Simulation summary

According to DFT (PBE), LaAl<sub>3</sub>O<sub>6</sub> (No. 156) (remark: doubtful: it includes the strain energy of another functional's geometry) has a ΔE<sub>f</sub> of -2.55 eV/atom.
According to r²SCAN+D3(BJ), Au2CuSn (P21/m) (remark: doubtful: it includes the strain energy of another functional's geometry) has a ΔE<sub>f</sub> of -0.01 eV/atom.
According to GLLB-SC, NaMgBO<sub>3</sub> (No. 15) (+0.5% [100] uniaxial strain) has a calculated smallest direct gap of 7.241 eV.
At the WC level, LaCu<sub>3</sub>Sn<sub>2</sub> (No. 191) shows a density of electronic states g(E) within roughly 0.2 eV on either side of the Fermi level of 0.512 states/eV per atom.
At the DFT (r2SCAN) level, Al<sub>2</sub>PAs (No. 31) shows a calculated E<sub>gap</sub> of 1.72 eV.
At the DFT (PBE) level, NiAs-type MoN (No. 194) shows an average volume per atom of 10.1 A^3/atom. Experiment gives MoN (P63mc) a volume of 10.01 Å³/atom (diffraction).
According to DFT (PBE), PrCu5Fe4Ge4 (I4/mcm) has a ΔE<sub>f</sub> of -0.16 eV/atom.
According to PET-OMAD-S (machine-learned potential), BN (Fm-3m) (remark: doubtful: it includes the strain energy of another functional's geometry) has a total energy with respect to the P63/mmc structure of 1646 meV atom⁻¹.
According to TPSS, LaYTi<sub>2</sub>O<sub>6</sub> (No. 123) has a density of electronic states g(E) within roughly 0.2 eV on either side of the Fermi level of 0.406 states/eV per atom.
At the DFT (PBEsol) level, Sn<sub>2</sub>Zn<sub>2</sub>S<sub>3</sub>Se (No. 156) shows a ρ of 4.357 g/cc, an average nearest-neighbor distance ⟨d<sub>NN</sub>⟩ of 2.454 Å, a lattice parameter a of 3.814 Å, a c of 16.44 Å and a mean distance d<sub>avg</sub> of the 4 nearest atoms from the Sn site of 2.899 Å.
According to DFT (PBEsol), Ba<sub>10</sub>InAl<sub>10</sub>Pb (No. 25) has a ΔE<sub>f</sub> of -0.34 eV/atom.
According to DFT (PBEsol), 2H-AuAlO<sub>2</sub> (No. 194) has a ρ of 9.600 g/cc, an average nearest-neighbor distance ⟨d<sub>NN</sub>⟩ of 1.966 Å, a lattice parameter a of 2.898 Å, a c of 12.18 Å and a shortest distance between gold and a neighbouring atom of 2.098 Å.
According to DFT (PBE), K2NiF4-type Ba<sub>2</sub>SnO<sub>4</sub> (biaxial ε<sub>∥</sub> = -1.2%, (001) plane) has an energy relative to the unstrained structure of 2.943 meV atom⁻¹ and an average in-plane normal stress (+ tensile, − compressive) of -2.242 GPa.
At the SevenNet-l3i5+D3(BJ) (machine-learned potential) level, Ba<sub>2</sub>AlTaO<sub>6</sub> (No. 123) shows a ΔE<sub>f</sub> of -3.04 eV/atom.
According to DFT (PBE), PdFeCo<sub>3</sub>Ni<sub>3</sub> (No. 99) has an average volume per atom of 11.7 A^3/atom.
According to GW (G₀W₀@PBE), CsGeBrI<sub>2</sub> (No. 8) has a calculated E<sub>gap</sub> of 1.32 eV.